Compound, Symmetry, Case, Method, Remark, Result, experiment
(110) anatase titanium(IV) oxide surface, -, 4.0 Å film, HSE06, -, ionisation energy 6.99 eV, "TiO2 (anatase, I41/amd): ionisation energy = 7.3 eV (valence band maximum relative to vacuum)"
ReMo3S7Te, "P3m1, trigonal", -, rev-vdW-DF2, -, D(E) averaged from about 0.4 eV below to about 0.4 eV above E_F 0.193 states/eV per atom, -
AlBaGe, "P-6m2, hexagonal", -, r²SCAN, -, volume per atom 28.4 Å3/atom, -
(001) orthorhombic palladium monosilicide surface, -, 12.2 Å film, MACE-MPA-0 (machine-learned potential), -, surface energy σ 1.47 J/m2, -
Bi6Sb2SeS11, -, ultrathin sheet, HSE06@PBE, "doubtful: the k-points may have missed a band edge, or a crossing of bands", ionisation energy 6.47 eV, -
B20 cobalt monogermanide, "P213, cubic", -, SCAN, doubtful: it includes the strain energy of another functional's geometry, E_f -0.16 eV atom⁻¹, -
(11-20) NiPtCo surface, "P3m1, trigonal", 6.5 Å film, EAM (force field), -, surface energy σ 2.47 J/m2, -
Ba3SrAg8As8, I4/mmm, -, GGA-PBE, -, volume per atom 23.8 Å3/atom, -
Cu3Ga, P63/mmc, "(0001) surface, 6.4 Å film", GGA-PBE, -, work function 4.74 eV, -
ε-indium(II) selenide, -, "ultrathin sheet, 3 layers", HSE06@PBE, -, ionisation energy 5.81 eV, -
Sn4Ge2Se3Te3, Pm, "neutral Se vacancy (site 1 of 3), 24-atom cell, from the pure elements", r²SCAN, -, ΔE_f 2.35 eV, -
Pb4TeSSe2, "I4/mmm, tetragonal", -, r²SCAN, -, theoretical VBM–CBM gap 0.48 eV, -
BiInBr6, -, ultrathin sheet, HSEsol, -, ionisation energy 7.78 eV, -
Sc3BiSe2Te2S2, -, ultrathin sheet, GGA-PBE, -, E_f -1.23 eV atom⁻¹, -
Al4PAs3, Cm, "(010) surface, 4.0 Å film", LDA, -, electron affinity 3.94 eV, -
Li2SeO4, Cmcm, -, r²SCAN, -, average electron effective mass 0.72 m₀, -
(100) NiPtGeSi surface, "Pmn21, orthorhombic", 3.6 Å film, GGA-PBE, -, work function 4.81 eV, -
(100) LaSi2TaO8 surface, "I-4m2, tetragonal", 3.4 Å film, GGA-PBE, doubtful: it includes the strain energy of another functional's geometry, surface energy σ 0.77 J/m2, -
3R-tungsten(IV) sulfide, "R3m, rhombohedral", -, HSE03, -, theoretical lowest direct bandgap 2.272 eV, "smallest direct gap = 2.06 eV (3R, 77 K, A exciton transition energy, exciton binding not added)"
AlB3SbAs3, R3m, -, PBEsol+D3, doubtful: it includes the strain energy of another functional's geometry, E_f 0.20 eV atom⁻¹, -
wurtzite AlP, P63mc, "neutral F interstitial, 36-atom cell", GGA-PBEsol, -, theoretical widest band gap in the vicinity of the Fermi level 1.815 eV; theoretical energy gap between occupied and unoccupied states 0.000 eV, undoped AlP (F-43m): band gap = 2.45 eV (300 K)
NiAgIn4, I422, "(100) surface, 13.6 Å film", GGA-PBE, -, work function 3.95 eV, -
(100) FeLaSi surface, "P4/nmm, tetragonal", 10.1 Å film, GGA-PBEsol, -, work function 3.23 eV, FeLaSi (P4/nmm): work function = 3.2 eV (powder)
(100) tetragonal yttrium oxide chloride surface, -, 3.9 Å film, GGA-PBEsol, -, theoretical lowest direct bandgap 5.308 eV, -
wurtzite gallium monoarsenide, -, -, PET-OMat-S (machine-learned potential), -, volume per atom 23.8 Å3/atom, GaAs (F-43m): volume = 22.59 Å³/atom (diffraction)
In4Te2SeS, "Cm, monoclinic", -, r²SCAN, doubtful: it includes the strain energy of another functional's geometry, E_f -0.56 eV atom⁻¹, -
AlN, F-43m, "(110) surface, 9.3 Å film", GGA-PBE, -, theoretical lowest direct bandgap 2.938 eV, "AlN (F-43m): smallest direct gap = 5.93 eV (film, spectroscopic ellipsometry)"
FeGa3O6, "R3, rhombohedral", -, GGA-PBE, doubtful: it includes the strain energy of another functional's geometry, formation energy referenced to the R-3c phases of Fe2O3 and Ga2O3 -3.731 meV per atom, -
Ti2MoAl, Fm-3m, -, GGA-PBE, -, D(E) averaged from about 0.4 eV below to about 0.4 eV above E_F 0.672 states/eV per atom, -
Ge2MnTe4, R3m, -, LDA, -, D(E) averaged from about 0.2 eV below to about 0.2 eV above E_F 0.421 states/eV per atom; spin polarization near E_F 32.85 %; largest local spin magnetic moment μ_spin 3.359 μB, -
MgHgTe2, R3m, "(11-20) surface, 4.6 Å film", GGA-PBEsol, -, electron affinity 3.52 eV, -
TaNbCN, R3m, "(11-20) surface, 9.4 Å film", GGA-PBE, doubtful: it includes the strain energy of another functional's geometry, surface energy σ 2.75 J/m2, -